According to DFT-r2SCAN, MnNi3Co2 (space group Amm2, No. 38) (remark: doubtful) has a cell volume per atom of 11.1 Å^3/atom. According to PET-OMAD-S (machine-learned potential), Ta3MoC4 (space group I4/mmm, No. 139) has a cell volume per atom of 10.8 Å^3/atom. According to DFT-PBEsol, Ca2OSe (space group P4/nmm) has a cell volume per atom of 20.2 Å^3/atom. At the TM level, TlPbGeO3F (space group P-6m2) (at 5 GPa) shows a cell volume per atom of 17.9 Å^3/atom. According to DFT-r2SCAN, CaZnSi (space group P-6m2, No. 187) has a cell volume per atom of 21.4 Å^3/atom. According to BLYP, MgTaAg6 (space group P4/mmm) has a cell volume per atom of 19.2 Å^3/atom. At the PET-OMat-S (machine-learned potential) level, BaPtTeS6 (space group P-31c) shows a cell volume per atom of 27.2 Å^3/atom. At the MACE-MPA-0 (machine-learned potential) level, Cs2MoOCl5 (space group I4mm, No. 107) shows a cell volume per atom of 31.4 Å^3/atom. At the DFT-PBEsol level, RuCu4Ni (space group Amm2, No. 38) shows a cell volume per atom of 11.6 Å^3/atom. At the rev-vdW-DF2 level, P4Se3 (space group R-3m, No. 166) (remark: doubtful: it relaxed to a cell whose proportions differ from the given one's by over 8%) shows a cell volume per atom of 19.9 Å^3/atom. At the DFT-PBEsol level, Cs2AgSbCl6 double perovskite shows a cell volume per atom of 29.5 Å^3/atom. In the lab, it shows a volume of 30.32 Å³/atom (213 K, diffraction). According to MACE-MPA-0 (machine-learned potential), La3TiAl2O9 (space group P-3m1, No. 164) (-1.5% biaxial strain in the (11-20) plane) has a cell volume per atom of 11.3 Å^3/atom. At the PET-MAD-S 1.6 (machine-learned potential) level, BaTaO3 (space group Pm-3m, No. 221) shows a cell volume per atom of 13.6 Å^3/atom. According to PET-OMat-S (machine-learned potential), Au5AsS4 (space group P-1, No. 2) (remark: doubtful: it relaxed to a cell whose proportions differ from the given one's by over 8%) has a cell volume per atom of 21.4 Å^3/atom. According to rVV10, C3S8 (space group P-1, No. 2) has a cell volume per atom of 20.4 Å^3/atom. As measured, it has a volume of 20.98 Å³/atom (diffraction). According to DFT-r2SCAN, Zr2RhNiCu2In2 (space group P-4m2, No. 115) has a cell volume per atom of 16.3 Å^3/atom. According to DFT-r2SCAN, Ca4Ni4Al (space group C2/m) has a cell volume per atom of 20.4 Å^3/atom. According to HSE06+D3(BJ), 2H-NbSe2 has a cell volume per atom of 20.6 Å^3/atom. As measured, it has a volume of 21.44 Å³/atom (diffraction). According to DFT-r2SCAN, TaVSi2As2 (space group P4mm, No. 99) has a cell volume per atom of 15.2 Å^3/atom. According to AM05, LaPtSn2Si (space group I4mm) has a cell volume per atom of 22.4 Å^3/atom. According to HSEsol+SOC, Nb4Ta3Mo2 (space group P-3m1, No. 164) (at 8 GPa) has a cell volume per atom of 16.3 Å^3/atom. At the PET-MAD-S 1.6 (machine-learned potential) level, Li4CuBr5 (space group R3m, No. 160) shows a cell volume per atom of 24.2 Å^3/atom. According to DFT-HSE06, rock-salt ScN (space group Fm-3m) (-0.75% biaxial strain in the (110) plane) has a cell volume per atom of 11.2 Å^3/atom. Measurements on unstrained ScN (Fm-3m) find a volume of 10.94 Å³/atom (diffraction). At the DFT-PBEsol level, LaYO3 (space group P-6m2, No. 187) (+0.8% biaxial strain in the (0001) plane) shows a cell volume per atom of 20.5 Å^3/atom.